Calculated properties

compound; symmetry; case; functional; remark; computed electronic band gap [eV]; experiment
monoclinic GeSi₂N₄; Cc; uniaxial [010] strain of -0.8%; HSE06@PBE; -; 4.79; -
monoclinic W₃Ge₂Si₄; Cm; -; optB86b-vdW; -; 0.00; -
rhombohedral SbYS₃; R3c; at 0.5 GPa; HSE06@PBE; -; 1.71; -
SnGeSeTe; -; sheet, +1.6% uniaxial strain in its plane, at right angles to a shortest lattice vector, other dimensions held; HSE06@PBE; doubtful: the step to a band edge, which was taken from another method's bands, may not hold here; 0.92; -
tetragonal barium zirconium titanium oxide Ba₂ZrTiO₆; P4/mmm; -; PBE0; -; 3.93; Ba2ZrTiO6 (alloy, Pm-3m): band gap = 3.3 eV (diffuse reflectance)
tetragonal strontium aluminum tantalum oxide Sr₂AlTaO₆; P4/mmm; -; PBEsol; -; 1.03; -
tetragonal LaOF; -; -; GW (G0W0 from PBE); doubtful; 7.42; -
tetragonal lanthanum iron scandium oxide La₂FeScO₆; P4/mmm; at 20 GPa; HSE06; -; 0.00; -
α-CsPbI₃; -; at 4 GPa; PBE+D3(BJ); -; 0.39; -
Sn3GeO8; Immm; -; PBE0@PBE; -; 3.06; -
delta2-MoN; -; uniaxial [0001] strain of +1%; PBEsol; -; 0.00; unstrained MoN (hexagonal, ordered, P63mc): band gap = 0 eV (a metal, no gap)
trigonal GeSi₃O₈; P3; -; PBE0@PBE; -; 7.41; -
tetragonal Cd₂SSe; P4/mmm; -; r2SCAN+rVV10; doubtful: the gap is so narrow that the bands may be crossed or inverted; 0.09; -
rhombohedral Al₂TeSe; R3m; -; HSE06@PBE; -; 1.58; -
monoclinic Ga₃AlSbPAs₂; Pm; +1.5% equibiaxial strain in (001), other strain components zero; PBE0@PBE; doubtful: the step to a band edge, which was taken from another method's bands, may not hold here; 1.70; -
Cd3MnTe4; Pmm2; +1.5% biaxial strain in the (001) plane; r2SCAN+rVV10; -; 1.34; -
tetragonal cesium lithium gold chloride CsLiAu₂Cl₆; I4̄m2; -; HSE06; -; 0.99; -
tetragonal barium lead titanium oxide BaPbTi₂O₆; P4/mmm; -; PBEsol; -; 1.86; -
6R-CaSi₂; -; starting from R3̄m structure 2; PBEsol; -; 0.00; band gap = 0 eV (6-layer polytype, metallic, no gap)
orthorhombic intermetallic Fe₂Co₂PtNi; Amm2; ε_biax = -2% in the (001) plane; PBE; -; 0.00; -
tetragonal barium scandium hafnium oxide BaSc₂HfO₆; P4/mmm; -; PBEsol; -; 1.51; -
B1 ZnO; -; ε_biax = -1% in the (111) plane; GW (G0W0 from LDA); -; 2.38; unstrained ZnO (wurtzite, P63mc): band gap = 3.37 eV (bulk)
cubic lithium strontium gallium telluride Li₃SrGaTe₄; P4̄3m; -; GW (G0W0 from PBE); -; 1.83; -
Y2Ti2O5Se2; I4/mmm; at 4 GPa; r²SCAN; -; 0.52; -
trigonal Mo₂SeTe₃; P3m1; uniaxial [0001] strain of -3%; HSE06; -; 0.79; -
w-BN; P63mc; -3% uniaxial strain along [0001]; GW (G0W0 from PBE); -; 6.87; unstrained BN (hexagonal, P63/mmc): band gap = 5.95 eV (single crystal, direct, estimated from experiment)
MgSiO3; C2/m; -; PBE; -; 4.68; MgSiO3 (enstatite, Pbca): band gap = 8.8 eV (300 K, normal-incidence specular reflectance)
NaBiO2; C2/c; -; HSE06@PBE; -; 2.01; -
4H-SiC; P63mc; -; HSE06@PBE; -; 3.20; band gap = 3.3 eV (4H, indirect)
cubic SrTiO3; Pm-3m; -; GW (G0W0 from PBE); -; 3.31; band gap = 3.2 eV (298 K)
tetragonal GaBP₂; P4̄m2; -; HSEsol; -; 1.05; -
WMoTe₂S₂; -; nanosheet, biaxially strained in plane by +4.8%; optB88-vdW; -; 0.00; -